Calculations on B2 cobalt monoaluminide (No. 221) with EAM (force field) yield a V/N of 13.1 Å3/atom.
Calculations on hexagonal NbTaN₂ (No. 187) with GGA-PBEsol yield a V/N of 10.6 Å3/atom.
With GFN1-xTB (tight binding), we obtain for cubic Nb (niobium metal) (No. 229) (pressurized to 20 GPa) a V/N of 16.8 Å3/atom. Measurements on Nb (Im-3m) at ambient pressure find a volume of 18.07 Å³/atom (diffraction).
Calculations on hexagonal RuWTaC (No. 187) with r²SCAN yield a V/N of 13.3 Å3/atom.